[DFT-r2SCAN] HfRuNiSi2 in I-4m2: lattice constant a = 3.801 Å, lattice constant c = 9.869 Å
[DFT-r2SCAN] Ba₂Bi₂O₂Se₃ in C2/m: lattice constant a = 14.04 Å, lattice constant b = 4.202 Å, lattice constant c = 9.919 Å
[DFT-PBEsol] TmFe₄Cu₃O₁₂ in Im-3: lattice constant a = 7.080 Å; vs observed: a = 7.292 Å (100 K, diffraction)
[DFT-r2SCAN] Hf4GaAlN2 in P-6m2: lattice constant a = 3.186 Å, lattice constant c = 14.03 Å
[DFT-r2SCAN] Zr₂VAuN in P4/mmm, substitutional Cr on the vanadium site (Cr_V), 12.5% Cr doping (remark: doubtful): lattice constant a = 4.461 Å, lattice constant c = 4.021 Å, change in volume per atom = 1.125 %
[DFT-HSE06] Ca₂YAgSe₄ in P2/m: lattice constant a = 7.148 Å, lattice constant b = 4.165 Å, lattice constant c = 7.167 Å, density = 4.891 g/cm³, mean distance to the nearest neighbour = 2.896 Å, β of the conventional cell = 109.4 °
[DFT-HSE06] zinc aluminum selenide in I-42m: lattice constant a = 5.443 Å, lattice constant c = 11.37 Å, density = 4.291 g/cm³, mean distance to the nearest neighbour = 2.415 Å, shortest distance between two atoms = 2.406 Å; vs observed: ZnAl2Se4 (I-4): density = 4.3 g/cm³
[DFT-r2SCAN] pyrite-type ruthenium oxide, substitutional P on the Ru site (P_Ru), sublattice concentration 1/8: lattice constant a = 4.792 Å, mean distance from the doped site to its 6 nearest neighbours = 1.761 Å, change in volume per atom = -2.902 %
[DFT-r2SCAN] Ti₂V₂W₃ in R-3m: lattice constant a = 4.428 Å, lattice constant c = 18.83 Å
[DFT-r2SCAN] Sc₄RhNi₂ in R-3m: lattice constant a = 4.450 Å, lattice constant c = 21.79 Å, density = 5.335 g/cm³, mean distance to the nearest neighbour = 2.713 Å, shortest distance between two atoms = 2.680 Å
[DFT-r2SCAN] inverse trirutile WV₂O₆, substitutional N on the O site (N_O) (site 2 of 2), 4.17% N doping: lattice constant a = 4.635 Å, lattice constant c = 8.817 Å, mean distance from the doped site to its 3 nearest neighbours = 1.936 Å, change in volume per atom = 0.051 %
[DFT-r2SCAN] MgCd3Zn2O6 in Pm: lattice constant a = 5.856 Å, lattice constant b = 3.374 Å, lattice constant c = 8.447 Å
[DFT-r2SCAN] hexagonal β-CuCNS, substitutional W on the Cu site (W_Cu), sublattice concentration 1/8: lattice constant a = 3.772 Å, lattice constant c = 11.01 Å, mean distance from the doped site to its nearest neighbour = 1.980 Å, change in volume per atom = 0.038 %
[DFT-r2SCAN] half-Heusler TiPtGe in F-43m, Nb substituting for Ti, 1 in 8: lattice constant a = 5.961 Å, mean distance from the doped site to its 4 nearest neighbours = 2.587 Å, change in volume per atom = 0.698 %
[DFT-HSE06] LiAgCl₂ in P-4m2: lattice constant a = 4.053 Å, lattice constant c = 5.831 Å
[DFT-r2SCAN] Sc3Ru2In3 in P-62m, Ga substituting for In, 1 in 9: lattice constant a = 7.408 Å, lattice constant c = 3.280 Å, mean distance from the doped site to its 12 nearest neighbours = 3.049 Å, change in volume per atom = -1.066 %
[DFT-r2SCAN] Ba2Ru3O10 in C2/m: lattice constant a = 11.76 Å, lattice constant b = 5.589 Å, lattice constant c = 6.595 Å, density = 5.803 g/cm³, mean distance to the nearest neighbour = 2.015 Å, β of the conventional cell = 103.1 °
[HSE06+D3] ZrSn₂SSe₅ in Cm: lattice constant a = 14.19 Å, lattice constant b = 3.782 Å, lattice constant c = 9.221 Å, density = 5.307 g/cm³, mean distance to the nearest neighbour = 2.631 Å, β of the conventional cell = 107.1 °
[DFT-r2SCAN] Y₃RhIn₃Ge₂ in P-62m: lattice constant a = 7.272 Å, lattice constant c = 4.303 Å, density = 7.240 g/cm³, mean distance to the nearest neighbour = 2.846 Å, mean distance from In to its 6 nearest neighbours = 2.882 Å
[DFT-r2SCAN] caesium hexachloroniobate(V) in R-3m, substitutional Hf on the Nb site (Hf_Nb), sublattice concentration 1/4: lattice constant a = 6.925 Å, lattice constant c = 18.88 Å, mean distance from the doped site to its 6 nearest neighbours = 2.446 Å, change in volume per atom = 0.111 %
[DFT-r2SCAN] Rb2TeBr4I2 in I4/m: lattice constant a = 7.789 Å, lattice constant c = 11.60 Å
[DFT-r2SCAN] Mn5FeCo4 in P4/mmm (remark: doubtful): lattice constant a = 2.850 Å, lattice constant c = 14.27 Å, density = 8.115 g/cm³, mean distance to the nearest neighbour = 2.466 Å, shortest distance between two atoms = 2.462 Å
[DFT-PBEsol] CaCu5-type YbNi₅: lattice constant a = 4.804 Å, lattice constant c = 3.883 Å; vs observed: a = 4.841, c = 3.965 Å (experimental value quoted from Buschow)
[DFT-PBEsol] Ni7Si in Fm-3m: lattice constant a = 6.923 Å
[DFT-r2SCAN] YMn2O6 in P-31m, Cd substituting for Mn, 1 in 6: lattice constant a = 5.002 Å, lattice constant c = 4.800 Å, mean distance from the doped site to its 6 nearest neighbours = 2.156 Å, change in volume per atom = 3.454 %
[r²SCAN+rVV10] germanium(II) fluoride in P2₁2₁2₁, substitutional Sn on the Ge site (Sn_Ge), 12.5% Sn doping: lattice constant a = 4.531 Å, lattice constant b = 5.132 Å, lattice constant c = 8.011 Å, mean distance from the doped site to its 2 nearest neighbours = 2.152 Å, change in volume per atom = 1.810 %
[DFT-PBEsol] α-dicobalt silicide, substitutional Ge on the Co site (Ge_Co) (site 1 of 2), sublattice concentration 1/16: lattice constant a = 4.806 Å, lattice constant b = 3.691 Å, lattice constant c = 7.064 Å, mean distance from the doped site to its 13 nearest neighbours = 2.543 Å, change in volume per atom = 1.847 %
[DFT-r2SCAN] W₂MoGe₃Si₃ in Fmm2: lattice constant a = 4.616 Å, lattice constant b = 4.618 Å, lattice constant c = 24.02 Å
[DFT-r2SCAN] Ca2MgPd3Sb4 in P-4m2: lattice constant a = 4.412 Å, lattice constant c = 11.90 Å
[DFT-PBEsol] CoRh₂S₄ in Fd-3m, substitutional As on the S site (As_S), 12.5% As doping: lattice constant a = 9.562 Å, mean distance from the doped site to its 4 nearest neighbours = 2.422 Å, change in volume per atom = 1.475 %
[DFT-r2SCAN] Sc3ZnAl3Ge2 in P31m: lattice constant a = 6.802 Å, lattice constant c = 3.943 Å
[DFT-r2SCAN] RuNiGaAl in Pmmm: lattice constant a = 3.029 Å, lattice constant b = 4.070 Å, lattice constant c = 4.092 Å